[r2SCAN meta-GGA] LaNi2 [I4/mmm]: calculated bandgap energy = 0.00 eV; vs experimental value: LaNi2 (phase not stated): band gap = 0 eV (a metal, no gap)
[DD-r2SCANH with spin-orbit coupling] Sr₃V₂O₈ (strontium vanadium oxide) [R3̄m]: calculated bandgap energy = 6.63 eV; vs experimental value: band gap = 3.75 eV (powder, UV-vis diffuse reflectance)
[r2SCAN meta-GGA] Sr-Pb compound Sr₂Pb [Pnma]: magnetic moment per atom = 0.00 μB/atom
[r2SCAN+rVV10] SrI₂ (strontium iodide) [Pnma]: atomic volume = 45.9 Å^3/atom; vs experimental value: volume = 42.38 Å³/atom (diffraction)
[r2SCAN meta-GGA] AcScO₃ (actinium scandium oxide) [R3̄c]: magnetic moment per atom = 0.00 μB/atom
[r2SCAN+rVV10] BaCoRuP₂ (barium cobalt ruthenium phosphide) [I4̄m2]: solar absorptance of a flat surface = 54 %, Q_LSP (−ε′/ε″) at 633 nm = 0.00, optical reflectance for 633 nm light = 45 %
[r2SCAN meta-GGA] LuZrS₂ (lutetium zirconium sulfide) [R3̄m]: crystal density = 7.38 g cm⁻³, energy above the convex hull of competing phases = 151 meV/atom, cohesive energy (E_coh) = 5.81 eV per atom, D(EF) = 0.44 per eV per atom
[r2SCAN, of the electrons alone, at long wavelengths] Ca5MgP4 [Pnma]: Δn = 0.012, refractive index = 2.698
[DFT (PBEsol)] Sc-Pt-Zn compound ScPtZn [Cmcm]: smallest principal value of the phonon-limited resistivity tensor at 300 K with spin-orbit coupling (SOC) = 11.57 μΩ·cm, ρ_max/ρ_min over crystal directions (SOC included) = 2.39, phonon contribution to the resistivity at 77 K (Ziman formula, spin-orbit effects included) = 2.93 μΩ·cm, temperature coefficient of the phonon-limited resistivity at 300 K with spin-orbit coupling = 0.359 % per K, electron transport lifetime τtr at 300 K (Drude model, SOC included) = 14.2 fs, plasma frequency (PBEsol+SOC) = 4.47 eV
[vdW-DF-cx] SnTaS₂ (tin tantalum sulfide) [R3̄m]: magnetic moment per atom = 0.00 μB/atom
[DD-RSH-CAM with spin-orbit coupling] K3InP2 [Ibam]: calculated DD-RSH-CAM Eg(min. direct) − Eg(fundamental) = 0.02 eV
[DD-r2SCANH with spin-orbit coupling] Ba₂(OH)₃I [P6̄2m]: DD-r²SCANH Eg(min. direct) − Eg(fundamental) = 0.00 eV
[r2SCAN meta-GGA] La3V2N6 [I4/mmm]: minimum over directions of the r2SCAN phonon-limited resistivity ρ at 300 K = 49.58 μΩ·cm, ρ_max/ρ_min over crystal directions in r2SCAN = 20.16, phonon-limited resistivity at 77 K from the Ziman formula (r2SCAN) = 6.42 μΩ·cm, phonon-limited (1/ρ)(dρ/dT) at T = 300 K from r2SCAN = 0.437 % per K, r2SCAN Drude scattering time τ at 300 K = 10.0 fs, plasma energy ħω_p (r2SCAN) = 2.60 eV
[r2SCAN meta-GGA] Y₂BiTh₂O₆ (yttrium bismuth thorium oxide) [I4/mmm]: crystal density = 8.27 g cm⁻³, cohesive energy (E_coh) = 7.20 eV per atom, D(EF) = 0.056 per eV per atom
[DFT (PBE)] Pd-Sn compound Pd₂Sn [P6₃/mmc], wavelength: 633, thickness: 10: C* = 5, solar absorptance of a flat surface = 38 %, luminous transmittance T_lum at a film thickness of 10 nm = 34 %, spectral bandwidth of optical hyperbolicity = 0.20 eV
[r2SCAN with independent particles and HSE06's gap, at 589 nm] K₆BaS₄ (potassium barium sulfide) [P4₂/nmc], gap: HSE06, wavelength: 589, thickness: 500: refractive index at 589 nm (for photon energies below the direct gap) = 1.84, birefringence at 589 nm (if below the direct band gap) = 0.023